## sulvanite Cu3NbSe4 in P-43m
PBEsol results
atomic volume: 22.0 A^3/atom

## GaInP$_2$ in P3m1, +3.6% uniaxial strain parallel to [0001]
LAK results
atomic volume: 24.4 A^3/atom

## MgPb$_2$S$_2$Se in P$\bar{3}$m1
LDA results
atomic volume: 23.1 A^3/atom

## zinc-blende aluminum monophosphide in F$\bar{4}$3m, P = 1 GPa
GFN1-xTB (tight binding) results
atomic volume: 21.2 A^3/atom

## fcc elemental barium
LDA results
atomic volume: 53.7 A^3/atom
observed: Ba (Im-3m): volume = 63.44 Å³/atom (300 K, diffraction)

## Al$_2$NiRu in P4/mmm
PBEsol results
atomic volume: 12.5 A^3/atom

## Al$_3$PtRhRu in P4mm
PET-OMat-S (machine-learned potential) results
atomic volume: 13.9 A^3/atom

## SiSn in P$\bar{6}$m2, (0001) in-plane biaxial strain of +1.5%
r²SCAN results
atomic volume: 27.8 A^3/atom

## cubic cadmium difluoride
AM05 results
atomic volume: 13.3 A^3/atom
observed: volume = 13.03 Å³/atom (diffraction)

## TiIrAl2 in I-4m2
PBE results
atomic volume: 14.9 A^3/atom

## CaF2-type nickel disilicide, P = 10 GPa
r²SCAN results
atomic volume: 12.3 A^3/atom
observed: NiSi2 (Fm-3m) at ambient pressure: volume = 13.17 Å³/atom (diffraction)

## wurtzite indium mononitride
PBE results
atomic volume: 16.3 A^3/atom
observed: volume = 15.39 Å³/atom (diffraction)

## periclase (magnesium monoxide)
PET-MAD-S 1.6+D3(BJ) (machine-learned potential) results
atomic volume: 9.1 A^3/atom
observed: volume = 9.34 Å³/atom (296 K, diffraction)

## cristobalite-like germanium(IV) selenide in I$\bar{4}$2d
LDA results
remark: doubtful: it relaxed to a cell whose proportions differ from the given one's by over 8%
atomic volume: 25.1 A^3/atom

## HgZnS2 in P3m1
PBE+D4 results
atomic volume: 22.5 A^3/atom

## rock-salt scandium monoarsenide in Fm$\bar{3}$m, P = 8 GPa
r²SCAN results
atomic volume: 19.0 A^3/atom
observed: ScAs (Fm-3m) at ambient pressure: volume = 20.39 Å³/atom (diffraction)

## GaBP2 in P3m1, +3% biaxial strain in the (0001) plane
MS2 results
atomic volume: 16.8 A^3/atom

## CSi3 in P3m1
revTPSS results
atomic volume: 14.5 A^3/atom

## rock-salt rubidium chloride
PET-OMAD-S (machine-learned potential) results
atomic volume: 35.0 A^3/atom
observed: volume = 35.63 Å³/atom (diffraction)

## face-centered cubic gold, P = 2 GPa
SevenNet-l3i5 (machine-learned potential) results
atomic volume: 17.9 A^3/atom
observed: Au (Fm-3m) at ambient pressure: volume = 16.96 Å³/atom (diffraction)

## P$_2$Ru$_2$Y in I4/mmm
r²SCAN results
atomic volume: 15.6 A^3/atom

## 2H-zinc monosulfide, P = 5 GPa
PBE results
atomic volume: 18.9 A^3/atom
observed: ZnS (P63mc) at ambient pressure: volume = 19.81 Å³/atom (diffraction)

## zinc-blende GeSi, (001) in-plane biaxial strain of -1.6%
GFN1-xTB (tight binding) results
atomic volume: 22.8 A^3/atom

## β-cristobalite silicon(IV) oxide in I$\bar{4}$2d
rev-vdW-DF2 results
atomic volume: 14.4 A^3/atom
observed: SiO2 (P3221): volume = 12.56 Å³/atom (diffraction)